Compound	Symmetry	System	Method	Remark	Result	observed
thorium dodecaboride	Fm-3m, No. 225	pressurized to 2.5 GPa	r2SCAN meta-GGA	without LO-TO splitting	highest-frequency Γ mode without LO–TO splitting 972 cm⁻¹	-
PdNiSi	F-43m, No. 216	-	DFT (PBE)	-	enthalpy of formation -0.2 eV per atom	-
MnBi2Te4	R-3m, No. 166	uniaxial strain ε = +1.5% along [11-20]	PBE+D3(BJ)	not the ground state	atomic volume 31 Å^3/atom	unstrained MnBi2Te4 (R-3m): volume = 31.69 Å³/atom (diffraction)
CuSnO2	I4mm, No. 107	-	DFT (PBEsol)	-	incompressibility 92 GPa	-
BaSrHf2O6	Pmm2, No. 25	+1% (100) biaxial strain	r2SCAN meta-GGA	doubtful	atomic volume 14 Å^3/atom	-
TiVO4	I-4m2, No. 119	starting structure Pmn2_1	HSE06 hybrid DFT	-	calculated bandgap energy 0.0 eV	-
Sc2AlGa3N6	Cm, No. 8	-	DFT (PBE)	-	atomic volume 11 Å^3/atom	-
digallium tritelluride	-	2D form	PET-OMAD-S (machine-learned potential)	-	enthalpy of formation -0.2 eV per atom	-
Ge2Si3C3Sn2	P3m1, No. 156	+1% (0001) biaxial strain	rev-vdW-DF2	-	DOS near EF (about ±0.2 eV) 0.166 states/eV per atom; strain energy per atom 2.191 meV per atom; mean in-plane stress (negative in compression) 2.203 GPa	-
Ga3Al2N2As3	R3m	-	MACE-MPA-0 (machine-learned potential)	-	enthalpy of formation -0.3 eV per atom	-
Zr2Ta	P3m1	-	r²SCAN+rVV10	-	atomic volume 21 Å^3/atom	-
Li2AuSb	F-43m	on the lattice of Li2AgSb	r2SCAN meta-GGA	-	DOS near EF (about ±0.2 eV) 0.055 states/eV per atom	-
Sc2ZnSnO6	P-6m2	-	RPBE	-	calculated bandgap energy 0.5 eV	-
TiTaCo2Si2	Pmn21, No. 31	-	DFT (PBEsol)	-	atomic volume 13 Å^3/atom	-
LaSn2TaO6	C2/m, No. 12	-	MACE-MPA-0 (machine-learned potential)	-	Voigt–Reuss–Hill shear modulus 39.52 GPa; Young's modulus E in the Hill approximation 102.8 GPa	-
bcc chromium metal	-	-	DFT (PBEsol)	doubtful	incompressibility 281 GPa	bulk modulus = 160 GPa (298 K)
Hf2ZrVN4	Cmmm, No. 65	-	PET-OMat-S (machine-learned potential)	-	enthalpy of formation -1.6 eV per atom	-
Si5C3Ge2	R3m, No. 160	-	MACE-MPA-0 (machine-learned potential)	without LO-TO splitting	highest-frequency Γ mode without LO–TO splitting 737 cm⁻¹	-
In4P3As	Pm, No. 6	-	PET-MAD-S 1.6+D3(BJ) (machine-learned potential)	-	Voigt–Reuss–Hill shear modulus 28.64 GPa; Young's modulus E in the Hill approximation 74.88 GPa; ν (Hill average) 0.307; HV (empirical estimate) 4.324 GPa; vL (polycrystal) 4.535 km s⁻¹; vt (polycrystal) 2.391 km s⁻¹	-
Al2B4N5Sb	P3m1, No. 156	-	PBE+D3(BJ)	-	atomic volume 10 Å^3/atom	-
Ga4TeSeS2	P3m1, No. 156	-	PET-OMAD-S+D3(BJ) (machine-learned potential)	-	atomic volume 23 Å^3/atom	-
YScCoNi	Pmc21	-	DFT (PBE)	-	enthalpy of formation -0.3 eV per atom	-
ScInN2	R-3m, No. 166	uniaxial strain ε = +1.5% along [0001]	HSEsol+SOC	-	calculated lowest direct bandgap 3.243 eV	-
NaBSe2	Cm, No. 8	pressurized to 5 GPa	DFT (PBEsol)	-	DOS near EF (about ±0.2 eV) 0.365 states/eV per atom; average band velocity magnitude at EF 3.081 10⁵ m/s	-